First-principles data

We ran TM on TiNb3C3 [R3m] and found that its calculated band gap is 0.00 eV.

When the (110) CHf2Ni surface [No. 63] (16.4-Å-thick slab) is calculated with HISS, the calculated band gap is 0.00 eV.

When U2Ni3Al [P63/mmc] is calculated with r2SCAN, the calculated band gap is 0.00 eV.

When the (001) MnP-type AsFe surface (8.9-Å-thick slab) is calculated with r2SCAN (remark: not the ground state), the calculated band gap is 0.00 eV. In experiments on bulk AsFe (Pnma), the band gap is 0 eV (metallic, no gap).